## cubic Ba2BiSbO6 (space group Fm-3m, cubic), (001) plane strained biaxially by +1.2%
DFT (PBE) results
electron effective mass m*: 0.31 m_0

## cubic CoSbS (space group P213, cubic)
r2SCAN meta-GGA results
average volume per atom: 16.5 Å³/atom
measured: CoSbS (Pmn21): volume 17.15 Å³/atom (diffraction)

## CdMgTe2 (space group P-6m2)
PET-OMAD-S (machine-learned potential) results
remark: doubtful: it includes the strain energy of another functional's geometry
heat of formation: -0.37 eV per atom

## tetragonal ordered Ba0.5Ca0.5ZrO3 (space group I-42m, tetragonal)
DFT (PBE) results
electron effective mass m*: 1.00 m_0

## tetragonal MgAl2HfO6 (space group P4/mmm, tetragonal)
MACE-MPA-0 (machine-learned potential) results
remark: without LO-TO splitting
highest-frequency Γ mode without LO–TO splitting: 841 cm-1

## trigonal ordered WS0.5Se1.5 (space group P3m1, trigonal), under uniaxial strain of -1.5% in the [1-100] direction, other dimensions fixed
r2SCAN meta-GGA results
remark: doubtful
electron effective mass m*: 0.45 m_0

## trigonal CdMnSe2 (space group P3m1, trigonal)
DFT (PBE) results
unit cell dimension a: 4.295 Å
c: 6.955 Å
theoretical density: 4.861 g/cm3
mean nearest-neighbour distance: 2.585 Å

## trigonal MoFeNi (space group P3m1, trigonal)
DFT (PBEsol) results
heat of formation: 0.22 eV per atom

## rhombohedral ZnSnO3 (space group R32, rhombohedral), at 5 gigapascals
r2SCANh results
computed min. direct gap: 2.932 eV
measured: ZnSnO3 (R-3) at ambient pressure: band gap 3.7 eV (powder, optical absorption)

## hexagonal GaS (space group P63mc, hexagonal)
HSE06@PBE results
computed min. direct gap: 2.506 eV
measured: GaS (P63/mmc): smallest direct gap 2.92 eV (modulated reflectance at room temperature)

## rhombohedral InBSb2 (space group R3m, rhombohedral)
optB88-vdW results
compression modulus: 48 GPa

## tetragonal InGaO3 (space group I4/mcm, tetragonal), at 6 gigapascals
DFT (PBEsol) results
computed band gap: 0.53 eV
measured: InGaO3 (β-Ga2O3 type, C2/m) at ambient pressure: band gap 3.3 eV (approximate)

## RuCo4Ni2 (space group Cm), +0.8% biaxial strain in the (010) plane
DFT (PBEsol) results
magnetic moment: 1.07 μB/atom

## wurtzite GaAs, [0001] axis strained uniaxially by +2.4%
GW (G0W0@PBE) results
computed min. direct gap: 0.696 eV
measured: unstrained GaAs (F-43m): band gap 1.4 eV (300 K)

## HfZrSi2O8 (space group C222)
HSE06@PBE results
computed min. direct gap: 5.478 eV

## W5Si3 (space group I4/mcm), -1% uniaxial strain along [001]
PET-OMAD-S (machine-learned potential) results
strain-induced change in total energy: 1.495 meV atom⁻¹
axial stress under uniaxial loading (tensile positive): -3.451 GPa